First-principles data

According to optB88-vdW, TaCrN2 (space group Imm2) (on the lattice of TaNbN2) has a net magnetic moment μ of 0.24 μB/atom. At the DFT (PBE) level, germania (GeO2) (space group Fm-3m, no. 225) shows a mean atomic volume of 9.3 Å³/atom. In experiments on GeO2 (P42/mnm), the volume is 9.26 Å³/atom (diffraction). According to SevenNet-0 (machine-learned potential), FeCo (space group R-3m, no. 166) has a mean atomic volume of 11.3 Å³/atom. Experimentally, FeCo (Pm-3m) has a volume of 11.66 Å³/atom (diffraction). At the MACE-MPA-0 (machine-learned potential) level, Cu3Fe3Sb2 (space group P-4m2, no. 115) (remark: without LO-TO splitting) shows a highest optical phonon frequency at Γ of 190 cm-1. At the GFN1-xTB (tight binding) level, Mo4SSe7 (space group Pm, no. 6) ((001) plane strained biaxially by +0.75%) (remark: doubtful: it relaxed to a cell whose proportions differ from the given one's by over 8%) shows an average electron effective mass of 0.97 m0. At the DFT (PBE) level, GaIn5P2Sb4 (space group Cm, no. 8) ((001) plane strained biaxially by -2%) shows a ΔE vs. the undeformed cell of 7.533 meV/atom and an average in-plane stress (σxx + σyy)/2 (tensile > 0) of -1.939 GPa. According to DFT (PBE), PtCo2RuSi4 (space group R-3m, no. 166) has a mean atomic volume of 12.5 Å³/atom. At the GFN1-xTB (tight binding) level, In4NPAs2 (space group P-42m, no. 111) shows a mean atomic volume of 24.4 Å³/atom. According to PET-OMAD-S (machine-learned potential), ScNaSTe (space group P21/m, no. 11) (Pm-type order, 56% pairs of dissimilar atoms) has a mean atomic volume of 23.6 Å³/atom. At the DFT (PBE) level, Ni3PtSiGe3 (space group Pm, no. 6) shows a theoretical energy gap of 0.00 eV. At the DFT (PBE) level, scandium niobate (ScNbO4) (space group P-4m2, no. 115) shows a directional harmonic mean hole mass ⟨1/mh*⟩⁻¹ of 1.417 m0. At the r²SCAN+SOC level, ZnCdTe2 (space group P3m1, no. 156) (under an applied pressure of 6 GPa) shows an average electron effective mass of 0.13 m0. According to SevenNet-0 (machine-learned potential), In2Cd3O6 (space group R3m, no. 160) has a lowest ω_opt(Γ) (< 0 if imaginary) of 32.79 cm-1. At the SevenNet-0 (machine-learned potential) level, MgZn3Se4 (space group P3m1) (remark: without LO-TO splitting) shows a highest optical phonon frequency at Γ of 280 cm-1. At the PBE+U level, NiCaB3O7 (space group Cmme, no. 67) shows a unit-cell edge length a of 8.039 Å, a b-axis lattice constant of 11.78 Å and a c-axis length of 4.501 Å. According to DFT (PBE), beta-FeB (space group Pnma) (no spin) has a mean atomic volume of 7.9 Å³/atom. Experimentally, FeB (Pnma) has a volume of 8.23 Å³/atom (300 K, diffraction). According to DFT (PBEsol), SnTiCa2O6 (space group P4/mmm, no. 123) (remark: doubtful) has an average electron effective mass of 0.63 m0. At the DFT (PBE) level, Ga2Y (space group P6/mmm, no. 191) shows a N(E) within ~0.2 eV of EF of 0.419 states/eV per atom and a mean Fermi speed of 6.412 10⁵ m/s. According to DFT (PBEsol), aluminum oxide (Al2O3) (space group R3m, no. 160) (-2.4% strain applied along the [0001] axis) has an average electron effective mass of 0.37 m0. At the PBE0 level, HfLi4CO6 (space group C2, no. 5) shows a theoretical minimum vertical band gap of 7.021 eV. According to DFT (PBE), rock-salt titanium carbide has a heat of formation of -0.89 eV atom⁻¹. Measurements on it find a formation enthalpy of -185 kJ/mol (NaCl type, 298 K). According to SevenNet-0+D3(BJ) (machine-learned potential), GaInSeTe (space group P-6m2, no. 187) (+3.6% strain applied along the [11-20] axis) has a ΔE vs. the undeformed cell of 3.137 meV/atom and a σ (uniaxial, tension positive) of 0.968 GPa. According to SevenNet-l3i5 (machine-learned potential), AlIn3O6 (space group R3, no. 146) ((0001) plane strained biaxially by +1.6%) has a mean atomic volume of 12.2 Å³/atom. According to DFT (PBE), Pb2SSe (space group Fd-3m, no. 227) has a ρ_calc of 7.646 g/cm3, a nearest-neighbor distance averaged over all atoms of 3.037 Å and a unit-cell edge length a of 12.22 Å.